Formula	Space group	Functional	Result	experimental value
Y3Sc2Al3N8	Cm	DFT (LDA)	hole mass (harmonic mean over directions) 0.704 m_e	-
BiSb6	C2/m	DFT (LDA)	volume 29.0 Å³ per atom	-
3R-MoS2	R3m	PBE+D3(BJ)	lowest optical phonon at the zone centre (negative if imaginary) 286.4 cm⁻¹; mean electronic relative permittivity 13.06; long-wavelength refractive index (mean over directions) 3.614	refractive index = 4.12 (3-layer polytype, at 1520 nm, in the basal plane, s-SNOM imaging of waveguide modes); MoS2 (2H, P63/mmc): electronic permittivity = 15.2 (in the basal plane, infrared reflectivity)
cubic CaTiO3	Pm-3m	DFT-PBE	shear modulus (Hill average) 103.8 GPa; Young's modulus (Hill average) 259.9 GPa; elastic constant C11 331.7 GPa; elastic constant C12 96.73 GPa; elastic constant C44 95.49 GPa	CaTiO3 (perovskite, Pnma): shear modulus = 104 GPa (isotropic aggregate)